SnLi8O6 (R-3, rhombohedral) by PBEsol -> cell volume per atom 8.8 A^3/atom [measured: volume 8.77 Å³/atom (diffraction)]
Ga4P3N (P-43m) by r2SCAN+D4 -> cell volume per atom 17.5 A^3/atom
Ag, at 9 GPa by EAM (force field) -> cell volume per atom 15.9 A^3/atom [measured: Ag (Fm-3m) at ambient pressure: volume 17.06 Å³/atom (diffraction)]
ordered Mg0.5Cd0.5S (P3m1, trigonal) by PET-OMAD-S (machine-learned potential) -> cell volume per atom 23.6 A^3/atom
AlInPAs (P3m1, trigonal) by PBEsol -> cell volume per atom 24.1 A^3/atom
Ru3Pt (Pmmm, orthorhombic) by PBEsol -> cell volume per atom 13.7 A^3/atom
ordered Sc0.5Ga0.5N (P3m1, trigonal), biaxial ε_∥ = -1%, (0001) plane by PBEsol -> cell volume per atom 12.6 A^3/atom
AlAs, at 4 GPa by PET-MAD-S 1.6+D3(BJ) (machine-learned potential) -> cell volume per atom 21.5 A^3/atom [measured: AlAs (F-43m) at ambient pressure: volume 22.67 Å³/atom (diffraction)]
Al2AsP (R-3m) by PBEsol -> cell volume per atom 17.0 A^3/atom
beta-Sn (I41/amd) by r2SCAN -> cell volume per atom 27.6 A^3/atom [measured: volume 27.06 Å³/atom (298 K, diffraction)]
α-Ti (P6_3/mmc, hexagonal) by r2SCAN -> cell volume per atom 17.3 A^3/atom [measured: volume 17.64 Å³/atom (diffraction)]
Mo2Ta (P-3m1, trigonal) by AM05 -> cell volume per atom 15.9 A^3/atom
wurtzite GaSb (P6_3mc, hexagonal) by PBEsol -> cell volume per atom 28.6 A^3/atom
YLiTe2 (R-3m, rhombohedral) by LDA -> cell volume per atom 26.5 A^3/atom
ordered AlAs0.5Sb0.5 (P-4m2, tetragonal), biaxial ε_∥ = -1%, (001) plane by rSCAN -> cell volume per atom 25.8 A^3/atom
TaSbS2 (P-6m2, hexagonal) by r2SCAN+SOC -> cell volume per atom 20.9 A^3/atom
LiI (Fm-3m), +1% uniaxial strain along [001] by PBE -> cell volume per atom 27.8 A^3/atom [measured: unstrained LiI (Fm-3m): volume 27.00 Å³/atom (diffraction)]
C54 TiSi2 (Fddd, orthorhombic), at 4 GPa by PBEsol -> cell volume per atom 13.4 A^3/atom [measured: TiSi2 (Fddd) at ambient pressure: volume 14.14 Å³/atom (diffraction)]
Ti2CGe MAX phase, at 9 GPa by LDA -> cell volume per atom 12.1 A^3/atom
SnTiY (P4/nmm, tetragonal) by LDA -> cell volume per atom 22.5 A^3/atom
AlB2-type VB2 by PBEsol -> cell volume per atom 7.7 A^3/atom [measured: volume 7.82 Å³/atom (diffraction)]
ZnO by PET-OMat-S (machine-learned potential) -> cell volume per atom 12.4 A^3/atom [measured: volume 11.80 Å³/atom (diffraction)]
Ge, biaxial ε_∥ = -0.75%, (001) plane by GFN1-xTB (tight binding) -> cell volume per atom 24.2 A^3/atom [measured: unstrained Ge (Fd-3m): volume 22.64 Å³/atom (298 K, diffraction)]
beta-AlNi, at 2.5 GPa by PBE -> cell volume per atom 12.0 A^3/atom [measured: AlNi (Pm-3m) at ambient pressure: volume 11.96 Å³/atom (diffraction)]
mixed-valence perovskite AuCsCl3 by PET-OMAD-S+D3(BJ) (machine-learned potential) -> cell volume per atom 26.9 A^3/atom [measured: volume 30.49 Å³/atom (diffraction)]
Mo2WNb (Fm-3m, cubic) by r2SCAN -> cell volume per atom 16.2 A^3/atom
ordered Ga0.5Al0.5P (P3m1, trigonal), biaxial ε_∥ = +1%, (0001) plane by GFN1-xTB (tight binding) -> cell volume per atom 22.3 A^3/atom
Si4GeC3 (P-43m, cubic) by PBEsol -> cell volume per atom 12.7 A^3/atom
fcc VH2 by MACE-MPA-0 (machine-learned potential) -> cell volume per atom 6.2 A^3/atom [measured: volume 6.49 Å³/atom (diffraction)]
layered CoLiO2 (R-3m, rhombohedral), biaxial ε_∥ = -3%, (10-10) plane by WC -> cell volume per atom 7.6 A^3/atom [measured: unstrained CoLiO2 (R-3m): volume 8.04 Å³/atom (298 K, diffraction)]
zinc-blende AlP (F-43m), at 1.5 GPa by PBEsol -> cell volume per atom 20.2 A^3/atom
VMoC2 (R-3m, rhombohedral) by PBEsol -> cell volume per atom 9.5 A^3/atom